ordered In₀.₂₅Ga₀.₇₅P₀.₅As₀.₅ [R3m, no. 160] by MACE-MPA-0 (machine-learned potential) => volume 23.7 Å³/atom
YInCu₂Te₄ [P2/m, no. 10] by optPBE-vdW => volume 28.9 Å³/atom
K₂ScInI₄Br₂ [P1̄, no. 2] by r2SCAN => volume 40.8 Å³/atom
NaBeAs [P6₃/mmc, no. 194] by r2SCAN => volume 18.7 Å³/atom; vs measured: volume 18.85 Å³/atom (diffraction)
MgAgCl₃ [R3̄, no. 148], (0001) biaxial strain, ε = +1.5% by PET-OMAD-S+D3(BJ) (machine-learned potential) => volume 20.8 Å³/atom
ordered K₀.₅Na₁.₅CuAs [Pm, no. 6] by PBEsol => volume 22.3 Å³/atom
CoRh [Amm2] by r2SCAN (remark: doubtful) => volume 12.6 Å³/atom
Hf₄CN₂ [I4̄m2, no. 119] by r²SCAN+D3(BJ)-ATM+SOC => volume 13.4 Å³/atom
cinnabar-type HgSe by LDA => volume 24.2 Å³/atom; vs measured: HgSe (F-43m): volume 28.15 Å³/atom (diffraction)
TaTi₃Ge₂ [I4mm, no. 107] by PBEsol => volume 15.8 Å³/atom
Sc₆Pd₃Li₂Ag [Immm, no. 71] by r2SCAN => volume 18.6 Å³/atom
InScO₂ [R3̄m, no. 166] by r²SCAN-L => volume 15.4 Å³/atom